Simulation summary

Calculations on In3GaP3As (Cm, #8) with MS-PBEl (remark: doubtful: it includes the strain energy of another functional's geometry) yield a heat of formation of -0.2 eV/atom. With PET-OMat-S (machine-learned potential), we obtain for Cs2MgTiTe4 (I-42m, #121) an atomic volume of 40 Å³ per atom. Calculations on K2AlF5 (P4/mmm) with LDA yield a heat of formation of -3.5 eV/atom. Calculations on rhombohedral ZnIn2S4 (R3m, #160) with HSEsol yield a calculated band gap of 1.1 eV. Experimentally, ZnIn2S4 (R3m) has a band gap of 2.99 eV (single crystal, 91 K, optical absorption). Calculations on Zn2Y2Cu2As3P (Cm, #8) (biaxially strained by +1% in the (001) plane) with PET-OMAD-S (machine-learned potential) yield an elastic strain energy of 1.119 meV atom⁻¹ and a mean in-plane stress (negative in compression) of 1.008 GPa. With LDA+SOC, we obtain for D03 Fe3Si (-0.8% [001] uniaxial strain) a net magnetization of 1.2 μB/atom. When unstrained Fe3Si (D0_3 (AlFe3 type), Fm-3m) is measured, the saturation moment per atom is 1.21 μB (6.5 K). With PBEsol+D3(BJ), we obtain for Cu2SnS3 (Imm2) (+1% biaxial strain in the (001) plane) a calculated band gap of 0.0 eV. Calculations on NbRuCu4 (F-43m, #216) with SevenNet-0 (machine-learned potential) yield a heat of formation of 0.1 eV/atom.